First-principles data

According to r²SCANh, Mo4S3Se3Te2 (P3m1) has a calculated smallest direct gap of 1.128 eV.

According to RPBE, Li4SnS3O (Cmc21) has a calculated smallest direct gap of 1.796 eV.

At the DFT (PBE) level, zinc aluminum sulfide (ZnAl2S4) (Fd-3m) (+0.8% strain applied along the [110] axis) shows a calculated smallest direct gap of 2.407 eV.

According to PBE0@PBE, Mg2STe (P3m1) (+1% biaxial strain parallel to (11-20)) has a calculated smallest direct gap of 2.916 eV.

According to r²SCAN0, titanium(IV) oxide (TiO2) (P42/nmc) has a calculated smallest direct gap of 5.134 eV. Measurements on TiO2 (anatase, I41/amd) find a smallest direct gap of 3.98 eV (experiment quoted from earlier work).

At the GW (G₀W₀@PBE) level, wurtzite CdSe (P63mc) shows a calculated smallest direct gap of 1.146 eV. Measurements on it find a band gap of 1.8 eV (0 K).

At the PBE+D3(BJ) level, indium metaphosphate (InP3O9) (Cc) (+1.6% biaxial strain parallel to (001)) shows a calculated smallest direct gap of 4.148 eV.

According to HSE06@PBE, GeSi3 (C2/m) (pressurized to 3 GPa) has a calculated smallest direct gap of 1.414 eV.

According to GW (G₀W₀@PBE), indium aluminum nitride (InAlN2) (R-3m) (same cell size and shape as ScAlN2) has a calculated smallest direct gap of 3.582 eV. Measurements on Al0.5In0.5N (alloy, wurtzite, P63mc) find an optical gap of 2.56 eV (film, sputtered on sapphire, degenerate n-type 10^20-10^21 cm-3, Burstein-Moss shifted).

At the DFT (PBEsol) level, WHfSi2O8 (Imm2) (+2% biaxial strain parallel to (001)) (remark: doubtful: the gap is so narrow that the bands may be crossed or inverted) shows a calculated smallest direct gap of 0.098 eV.

According to HSEsol, cubic strontium titanium trioxide (Pm-3m) has a calculated smallest direct gap of 3.680 eV. When it is measured, the smallest direct gap is 3.75 eV (perovskite, ellipsometry).

At the HSE06@PBE level, cadmium zinc selenide (CdZnSe2) (P3m1) shows a calculated smallest direct gap of 1.448 eV. Experimentally, CdZnSe2 (alloy, F-43m) has a band gap of 2.1 eV (experimental value quoted from Adachi's 2009 compilation).